{"compound": "Li₂NbBiO₆", "space_group": "R3, no. 146", "system": "-3% biaxial strain in the (0001) plane, other dimensions held", "method": "PBEsol", "total energy per atom referenced to zero strain [meV per atom]": 18.28, "half-trace of the in-plane stress tensor (compression negative) [GPa]": -8.151}
{"compound": "graphite (C)", "space_group": "P63/mmc", "system": "+3% biaxial strain in the (0001) plane, other dimensions held", "lab value": "unstrained C (graphite, P63/mmc): highest zone-centre phonon = 1588 cm⁻¹ (E2u intralayer mode, IR active, infrared reflectance)", "method": "vdW-DF", "remark": "without LO-TO splitting", "maximum zone-center phonon frequency (no LO-TO splitting) [cm⁻¹]": 1337}
{"compound": "Ru₃Pt", "space_group": "Pm-3m, no. 221", "method": "PBEsol", "B_0 [GPa]": 336}
{"compound": "HfSi₂O₆", "space_group": "C222, no. 21", "system": "+2% uniaxial strain along [010], other dimensions held", "method": "PBE", "average distance from each atom to its closest neighbor [Å]": 1.671, "shortest Hf–neighbor distance in the first coordination shell [Å]": 1.957, "longest center-to-vertex distance in the Hf coordination polyhedron [Å]": 1.957}
{"compound": "ordered In₀.₃₇₅Al₀.₆₂₅Sb", "space_group": "Cm, no. 8", "method": "PBEsol", "shortest Sb–neighbor distance in the first coordination shell [Å]": 2.648, "longest center-to-vertex distance in the Sb coordination polyhedron [Å]": 2.809}
{"compound": "La3Ti2N3O4", "space_group": "I-4m2", "method": "PBEsol", "calculated minimum direct band gap [eV]": 0.960}
{"compound": "Mg₆SSe₄Te", "space_group": "P3m1, no. 156", "method": "PBE", "C13 [GPa]": 30.83, "C33 [GPa]": 66.92, "C44 [GPa]": 13.80, "Poisson's ratio (Voigt–Reuss–Hill average)": 0.343, "longitudinal acoustic velocity (polycrystalline average) [km s⁻¹]": 4.521, "transverse elastic wave velocity in the polycrystal [km s⁻¹]": 2.209}
{"compound": "antifluorite K2ReCl6", "space_group": "Fm-3m", "lab value": "formation enthalpy = -1333 kJ/mol, or -1.535 eV/atom", "method": "PBE", "remark": "not the ground state", "ΔH_f [eV/atom]": -1.30}
{"compound": "NaBiZr2O6", "space_group": "R3", "system": "-1% biaxial strain in the (10-10) plane", "method": "r2SCAN", "V/N [A^3/atom]": 13.5}
{"compound": "In₂GaAlSe₆", "space_group": "P-6m2, no. 187", "method": "PBEsol+D3(BJ)-ATM", "lowest zone-center optical phonon frequency (negative if imaginary) [cm⁻¹]": -119.7}
{"compound": "Ba₂SnPbO₆", "space_group": "Fm-3m, no. 225", "system": "+2% biaxial strain in the (001) plane", "method": "r2SCAN", "remark": "without LO-TO splitting", "maximum zone-center phonon frequency (no LO-TO splitting) [cm⁻¹]": 690}
{"compound": "double perovskite strontium zinc tungstate", "space_group": "P2₁/c, no. 14", "lab value": "a = 5.632 Å (powder XRD, on the paper's own axes)", "method": "PBEsol", "unit-cell parameter a [Å]": 5.613, "b-axis length [Å]": 5.607, "cell parameter along the c axis [Å]": 9.694, "D_calc [g/cm³]": 6.944, "average distance from each atom to its closest neighbor [Å]": 2.058, "β (conventional cell) [degrees]": 125.3}
{"compound": "Cs₃CuO", "space_group": "P6₃/mmc, no. 194", "method": "PBE+D3(BJ)", "calculated energy gap [eV]": 1.40}
{"compound": "RbK2Mn2F7", "space_group": "I4/mmm", "system": "+1% biaxial strain in the (001) plane", "method": "vdW-DF", "remark": "not the ground state; doubtful", "directional harmonic mean hole mass ⟨1/m_h*⟩⁻¹ [m_e]": 1.332}
{"compound": "Pb₂GeGa₅", "space_group": "P3m1, no. 156", "method": "r2SCAN", "V/N [A^3/atom]": 25.1}
{"compound": "Li2NbTaO6", "space_group": "R3", "method": "HSE06@PBE", "calculated energy gap [eV]": 6.05}
{"compound": "ThIrCd", "space_group": "P-62m, no. 189", "method": "MACE-MPA-0 (machine-learned potential)", "B_0 [GPa]": 115}
{"compound": "wurtzite boron monophosphide", "lab value": "BP (cubic, F-43m): static permittivity = 11 (298 K)", "method": "PBEsol", "ε(0)": 9.4}
{"compound": "AgFe₂Co₃O₈", "space_group": "R3m, no. 160", "method": "PBE+U", "unit-cell parameter a [Å]": 5.885, "cell parameter along the c axis [Å]": 14.75}
{"compound": "BiFeO₂S", "space_group": "P4mm, no. 99", "system": "+4.5% uniaxial strain along [110]", "method": "PBE", "largest single-site spin moment (m_max) [μ_B]": 3.431, "total energy per atom referenced to zero strain [meV per atom]": 16.54, "axial stress under uniaxial loading (tensile positive) [GPa]": 7.007}
{"compound": "B3 silver(I) bromide", "lab value": "AgBr (Fm-3m): band gap = 2.5 eV (powder, UV-vis diffuse reflectance)", "method": "GW (G₀W₀@PBE)", "calculated energy gap [eV]": 2.41}
{"compound": "TaHfC2", "space_group": "P-3m1", "method": "PET-OMAD-S (machine-learned potential)", "V/N [A^3/atom]": 12.1}
{"compound": "Ga3Al3P5Sb", "space_group": "P3m1", "method": "PET-OMat-S (machine-learned potential)", "lowest zone-center optical phonon frequency (negative if imaginary) [cm⁻¹]": 41.60}
{"compound": "ordered Ga₀.₅Al₁.₅O₃", "space_group": "R-3, no. 148", "method": "PBE", "ΔH_f [eV/atom]": -2.68}